First-principles data

At the GGA-PBEsol level, BaCoGa6 (space group P4/mmm, #123) (under 5 GPa) shows a volume of 17.8 Å³/atom.

According to GGA-PBEsol, HfTiIr4Zn2 (space group I4mm, #107) has a volume of 14.6 Å³/atom.

According to r2SCAN+D3(BJ), C4H2N10O7 (space group Pc, #7) (under 6 GPa) has a volume of 8.9 Å³/atom. Experiment gives C4H2N10O7 (Pc) at ambient pressure a volume of 10.80 Å³/atom (173 K, diffraction).

At the PET-MAD-S 1.6+D3(BJ) (machine-learned potential) level, C18H10Cl2O2S2 (space group P-1, #2) (under 8 GPa) shows a volume of 8.6 Å³/atom. As measured, C18H10Cl2O2S2 (P-1) at ambient pressure has a volume of 11.20 Å³/atom (130 K, diffraction).